Calculated properties

Ti4CoCu3 (I4mm, tetragonal), (001)-plane biaxial strain: +0.8% by r²SCAN -> volume per atom 14 Å^3/atom
ordered Mo0.25W0.75S0.25Se1.75 (P3m1, trigonal) by r2SCAN+D3(BJ) -> calculated direct gap E_g,dir 1.133 eV
Nb3In (P4/mmm) by MACE-MPA-0 (machine-learned potential) -> elastic tensor component C44 65.73 GPa, VRH Poisson's ratio 0.320, longitudinal sound speed in the polycrystalline material 4.942 km/s, S-wave velocity of the polycrystalline material 2.545 km/s, θ_D from elastic constants 317.3 K
rhodium monoboride (P63/mmc, hexagonal) by MACE-MPA-0 (machine-learned potential) -> ΔE_f -0.4 eV atom⁻¹
LuFeSi (I4/mmm, tetragonal) by PBEsol -> volume per atom 16 Å^3/atom
UCo2Ni2In (Imm2, orthorhombic) by LDA -> density of states within about 0.4 eV of the Fermi energy 1.238 states/eV per atom
NbAg (P4/mmm, tetragonal) by LAK -> density of states within about 0.2 eV of the Fermi energy 0.941 states/eV per atom, average band velocity magnitude at E_F 5.141 10⁵ m/s
Ti3Co5 (P4/mmm) by EAM (force field) -> G_H 36.45 GPa, Hill Young's modulus E_H 100.8 GPa, elastic tensor component C11 148.3 GPa, elastic tensor component C12 141.3 GPa, elastic tensor component C13 136.4 GPa, elastic tensor component C33 164.6 GPa
K2Sn2O5 (C2/m, monoclinic) by TPSS (remark: doubtful) -> reciprocal of the direction-averaged inverse hole effective mass 4.919 m0
Mo3RuCN (Imm2, orthorhombic), under uniaxial strain of -1% in the [100] direction by PBEsol (remark: doubtful: the average over energy may be far from the value at the Fermi level itself, and can even change the other way) -> density of states within about 0.2 eV of the Fermi energy 0.647 states/eV per atom
Ni5Cu (P-6m2, hexagonal), (0001)-plane biaxial strain: -1.5% by vdW-DF2 -> magnetization M 0.4 μB/atom
LiI (P63/mmc) by vdW-DF-C09 -> volume per atom 26 Å^3/atom [experiment: LiI (Fm-3m): volume = 27.00 Å³/atom (diffraction)]